Formula	Space group	Case	Functional	Remark	Result	measured
MgZnCdSe3	P21	-	LDA	-	m_e* 0.12 m0	-
Ba2Sb	I4/mmm	[110] axis strained uniaxially by -1%	r²SCAN	-	mean transverse strain ε_trans 0.160 %	-
Cd2SSe	I41/amd	-	MACE-MPA-0 (machine-learned potential)	-	E_f -0.5 eV/atom	-
BaHfS3	R-3c	-	PBEsol	-	mean atomic volume 24 Å³/atom	-
WZrTa2Ge2	I4mm	in the HfZrTa2Ge2 lattice	HSE12s	-	theoretical energy band gap 0.0 eV	-
Mg2HgCd3S3Te3	P31m	-	rMGGAC	-	m_e* 0.21 m0	-
Li2MgSnSe4	P2/m	-	r²SCAN+SOC	doubtful: the gap is so narrow that the bands may be crossed or inverted	theoretical direct gap E_g,dir 0.420 eV	Li2MgSnSe4 (orthorhombic diamond-like, Pmn21): band gap 2.62 eV (powder, 300 K, UV-vis-NIR diffuse reflectance)
BaSrFe2S6	Fm-3m	-	HSE12s	-	theoretical energy band gap 0.0 eV	-
CaNiAsN	P4/nmm	-	r²SCAN+SOC	-	density of electronic states g(E) within roughly 0.2 eV on either side of the Fermi level 0.420 states/eV per atom	-
ZnHg3S2Se2	C2	-	r²SCAN	-	largest normal-mode wavenumber at the simulation cell's Brillouin-zone center 286.8 cm^-1; mixing energy relative to Hg2SSe and Zn2SSe in the I-42d structure 6.725 meV per atom	-
ZrTaSi	I4/mmm	-	optB86b-vdW	-	density of electronic states g(E) within roughly 0.4 eV on either side of the Fermi level 0.519 states/eV per atom	-
Y6In2GaP3	C2/m	+1% equibiaxial strain in (010)	r²SCAN+SOC	-	mean atomic volume 26 Å³/atom	-
RbFeO6Cl	P312	-	r²SCAN	-	mean atomic volume 14 Å³/atom	-
CaLaSi2	Pmc21	-	r²SCAN	-	λ 0.604; electron MFP at 300 K 2.563 nm	-
Sc3CoIn2	P4/mmm	+1.2% equibiaxial strain in (110)	PET-OMat-S (machine-learned potential)	-	mean atomic volume 20 Å³/atom	-
Cd5S2SeTe2	C2/m	-	MACE-MPA-0 (machine-learned potential)	-	bulk modulus 41 GPa	-